Simulation summary

## (11-20) trigonal GaAlSb2 surface (P3m1), film thickness 11.0 Å
SevenNet-l3i5 (machine-learned potential) results
surface formation energy: 0.4 J/m2

## InAlNSb (R3m), (11-20) surface, 3.9 Å film
PBE+D3(BJ) results
remark: doubtful: it includes the strain energy of another functional's geometry
surface formation energy: 0.5 J/m2

## monoclinic Cr3S4
PBE results
average volume per atom: 17 Å^3/atom
measured: volume 15.71 Å³/atom (diffraction)

## (100) tetragonal IrPd2NiGe2 surface (P4/nmm), film thickness 3.7 Å
r2SCAN results
computed E_gap: 0.0 eV

## Nb3N5 (Cmcm), (001) surface, 5.2 Å film
PET-OMAD-S (machine-learned potential) results
surface formation energy: 1.8 J/m2

## monoclinic Bi5SbTe9 (Cm), two-dimensional crystal, 2 ML
r2SCAN+D3(BJ) results
remark: doubtful
ionisation energy: 5.2 eV

## trigonal RuCoNi (P3m1)
PW91 results
density of states N(E) averaged over approximately EF ± 0.4 eV: 1.496 states/eV per atom
DOS spin polarization near EF: -18.58 %
maximum local spin moment: 1.519 μB

## rhombohedral calcium nitride chloride (Ca2NCl) (R-3m)
HSE06@PBE results
computed E_gap: 3.7 eV

## tetragonal LiLaVO4 (P4/nmm)
r2SCAN results
maximum local spin moment: 0.747 μB

## LaY4N5 (R-3m), (11-20) surface, 7.0 Å film
HSE06+D3(BJ)-ATM results
conduction band minimum below the vacuum level: 1.5 eV

## rhombohedral InGaMgO4 (R3m), indium-site lead, substitution level 1/4
PBEsol results
substitutional energy: 2.2 eV

## (110) L10 NiPd surface (P4/mmm), film thickness 11.5 Å
PET-OMat-S (machine-learned potential) results
surface formation energy: 1.8 J/m2

## copper gallium oxide (CuGaO2), two-dimensional crystal
PW91 results
density of states N(E) averaged over approximately EF ± 0.4 eV: 0.296 states/eV per atom

## W3GeSi5 (Fmm2), (010) surface, 20.5 Å film
PET-OMat-S (machine-learned potential) results
surface formation energy: 2.0 J/m2

## (110) chalcopyrite silver indium selenide surface (I-42d), film thickness 8.6 Å
LDA results
conduction band minimum below the vacuum level: 4.7 eV

## hexagonal EuCoPdAl9 (P-6m2), neutral aluminum vacancy (2-fold site), 24-atom host supercell, chemical potentials taken from the elemental phases
PBEsol results
defect formation enthalpy ΔHf: 1.3 eV

## MgScGaO4 (R3m), (11-20) surface, 6.6 Å film
PBEsol results
ionisation energy: 5.9 eV

## 1T'-molybdenum ditelluride, two-dimensional crystal, 2 ML
LDA results
work function Φ: 4.7 eV
measured: MoTe2 (1T' (monoclinic), P21/m): work function 4.5 eV (film, UPS)

## (11-20) rhombohedral B2NP surface (R3m), film thickness 5.8 Å
HSE06 results
computed minimum direct energy gap: 2.046 eV

## (110) β1-NiZn surface (P4/mmm), film thickness 7.5 Å
PBEsol results
work function Φ: 4.6 eV

## iron monoaluminide (FeAl), thin film exposing the (110) face, approximately 8 Å thick, with Rh on the outermost Al sites
r2SCAN results
density of states N(E) averaged over approximately EF ± 0.2 eV: 0.633 states/eV per atom
DOS spin polarization near EF: -48.27 %
maximum local spin moment: 3.345 μB

## (110) monoclinic indium germanate surface, film thickness 5.3 Å
PET-OMat-S (machine-learned potential) results
surface formation energy: 0.8 J/m2

## zinc metasilicate ilmenite
r2SCAN results
computed largest energy gap near the Fermi level: 4.765 eV
computed energy separation between the highest filled and lowest empty states: 4.765 eV

## MgCd2ZnTe4 (Cm), (010) surface, 6.9 Å film
PW91 results
conduction band minimum below the vacuum level: 3.7 eV